| Formula | Space group | Case | Functional | Remark | Theoretical band gap [eV] | observed |
|---|---|---|---|---|---|---|
| CsK3AuCl3 | Pm-3m | - | HISS+SOC | - | 4.4 | - |
| F2 O6 P2 Ti1 | P-3m1, #164 | under biaxial strain of -0.75% in the (0001) plane | DD-RSH-CAM | - | 6.8 | - |
| Ga1 Ge1 O3 | P-31m, #162 | ε_[11-20] = -2.4%, uniaxial | DD-PBE0 | - | 5.0 | - |
| Mg3BN3 | P4/mmm | at 12 GPa | r2SCAN | - | 0.6 | - |
| Cs4 H4 S2 Se1 Te1 | Cm, #8 | - | r2SCAN | - | 3.2 | - |
| Cs1 Li1 Se1 | P4/nmm, #129 | - | HSE06@PBE | - | 3.4 | - |
| Ga1 Ir1 Ti1 Zn1 | F-43m, #216 | lattice parameters set to MgTiIrGa values | TM | - | 0.3 | - |
| Ca1 Ge1 Si1 | Imma, #74 | - | HSE06 | - | 0.0 | - |
| Al1 Ga1 Os1 | I4mm, #107 | - | AM05 | doubtful: the gap is so narrow that the bands may be crossed or inverted | 0.1 | - |
| Al5 Ir1 | Pmmm, #47 | under biaxial strain of +2.4% in the (010) plane | MGGAC | - | 0.0 | - |
| Ca2AuZn6 | P-3m1 | - | HSE06 | - | 0.0 | - |
| Ti6CoCuRh4 | I4/mmm | - | LDA (VWN) | - | 0.0 | - |
| Ga5NAs4 | Imm2 | - | HSE06 | - | 0.0 | - |
| Au2CuAl3 | P-3m1 | - | HSE06 | - | 0.0 | - |
| Bi6 Ca4 O13 | Amm2, #38 | at a pressure of 10 GPa | r²SCAN+D3(BJ) | - | 2.2 | Bi6 Ca4 O13 (Amm2) at ambient pressure: band gap = 2.82 eV (powder, diffuse reflectance) |
| Al1 In1 N2 | R3m, #160 | under biaxial strain of +1.5% in the (10-10) plane | GW (G0W0@PBE) | - | 1.5 | Al0.5In0.5N (alloy, wurtzite, P63mc): optical gap = 2.56 eV (film, sputtered on sapphire, degenerate n-type 10^20-10^21 cm-3, Burstein-Moss shifted) |